Simulation summary

Experimentally, unstrained TiCo2Al (Fm-3m) has an ordered moment of 0.35 μB (for Co). When L21 TiCo2Al (+3% uniaxial strain along [001]) is calculated with WC, the density of states within about 0.2 eV of the Fermi level is 0.546 states/eV per atom, the mean Fermi velocity is 2.672 10⁵ m/s, the spin polarisation near the Fermi level is 50.78 % and the largest spin moment on one atom is 0.559 μB.

When Ru4CoIr7 (C2) (-3.6% uniaxial strain along [010], other dimensions held) is calculated with DFT-LDA, the density of states within about 0.4 eV of the Fermi level is 0.952 states/eV per atom.

When Ti4S2Se5Te (P3m1, No. 156) is calculated with HSE06+D3(BJ) (remark: doubtful: it includes the strain energy of another functional's geometry), the formation energy is -1.28 eV per atom.

When CO2 (solid, Pa-3) is measured, the Young's modulus is 13.12 GPa (80 K). We ran r2SCAN meta-GGA on CO2 (I-42d) and found that its shear modulus (Hill average) is 137.3 GPa, its Young's modulus (Hill average) is 320.2 GPa, its elastic constant C11 is 335.6 GPa, its elastic constant C12 is -21.53 GPa and its elastic constant C13 is 132.5 GPa.

When C19Cr2Fe3O19Sb2 (P-1, No. 2) (-1% uniaxial strain along [010]) is calculated with DFT-LDA (remark: doubtful), the hole mass (harmonic mean over directions) is 4.000 m_e.

When La3Cr2N6 (I4/mmm, No. 139) (no spin) is calculated with DFT (PBEsol), the volume is 13.0 Å³ per atom.

When BeSn2ZnTe4 (C2/m, No. 12) is calculated with DFT (PBEsol), the density of states within about 0.2 eV of the Fermi level is 0.287 states/eV per atom.

We ran DFT-LDA on carbon diselenide (Pa-3, No. 205) (at 1.5 GPa) and found that its hole mass (harmonic mean over directions) is 0.693 m_e.

When PtNi2Ge4 (R-3m, No. 166) (-2.4% biaxial strain in the (0001) plane) is calculated with optPBE-vdW, the volume is 15.6 Å³ per atom.

We ran GW (G0W0@HSE06) on W2MoSe6 (P-6m2, No. 187) (+1.5% biaxial strain in the (0001) plane) and found that its calculated smallest direct gap is 1.935 eV.

We ran HSE06+BSE on ScBr2I (C2/m) and found that its binding energy of the lowest direct exciton is 1.158 eV, its energy of the lowest bright exciton is 2.800 eV and its refractive index at 589 nm with excitons is 2.357.

When Ti5Pt (Cmmm) (+1% uniaxial strain along [010]) is calculated with v2-sregTM, the calculated band gap is 0.00 eV.

We ran r2SCAN meta-GGA on Bi2Ge2Se7 (C2/m, No. 12) and found that its onset of strong absorption (10 per μm) is 0.843 eV, its reflectance at 589 nm is 38.64 %, its refractive index at 589 nm is 3.401, its extinction coefficient at 589 nm is 1.674, its refractive index at 193 nm is 1.417 and its extinction coefficient at 193 nm is 1.484.

When Hg2Sn2Se3Te (Amm2, No. 38) is calculated with rVV10, the density of states within about 0.2 eV of the Fermi level is 0.398 states/eV per atom.

When Nb8Si (I4/mmm, No. 139) is calculated with HSE12, the volume is 17.3 Å³ per atom.

We ran GFN1-xTB (tight binding) on Ag7Cu (P4/mmm) (+2% biaxial strain in the (110) plane) and found that its volume is 18.4 Å³ per atom.

We ran PET-OMat-S (machine-learned potential) on SrPd3Au2 (P6/mmm, No. 191) and found that its formation energy is -0.50 eV per atom.

As measured, unstrained PtNi3 (Cu3Au type, Pm-3m) has a saturation moment per atom of 0.415 μB (0 K, ordered state). We ran r2SCAN meta-GGA on L12 PtNi3 (Pm-3m, No. 221) (+2% biaxial strain in the (111) plane, other dimensions held) and found that its net magnetic moment is 0.72 μB per atom.

When NiCo2Ge2 (Pmma, No. 51) is calculated with vdW-DF3-opt1, the density of states within about 0.2 eV of the Fermi level is 0.684 states/eV per atom.

We ran r2SCAN+D3(BJ) on C8H10INO (P-1) (remark: doubtful) and found that its hole mass (harmonic mean over directions) is 4.531 m_e.

When LaNi2Ga (P63/mmc, No. 194) is calculated with HSE06 hybrid DFT, the bulk modulus is 89 GPa.

We ran r2SCAN meta-GGA on Ag2AuSn4 (C2/m, No. 12) and found that its bulk modulus is 65 GPa.

We ran HSE06 hybrid DFT on Sn4CdS4Te (I4/m, No. 87) (on the lattice of Pb4CdS4Te) and found that its calculated smallest direct gap is 1.324 eV.

When BaMn2F6 (P-31m, No. 162) is calculated with HSE06+BSE, the binding energy of the lowest direct exciton is 1.655 eV and the refractive index at 589 nm with excitons is 1.470.